Calculated properties

Compound & Space group & System & lab value & Functional & Result \\
\hline
Cs2NbBr2I4 & C2/m, No. 12 & (110) facet, slab thickness = 13.6 Å & - & DFT (PBEsol) & work function φ 3.77 eV \\
plutonium sulfide PuS & Fm-3m, No. 225 & - & volume 21.21 Å³/atom (diffraction) & rMS-RPBEl & cell volume per atom 21.7 Å³ per atom \\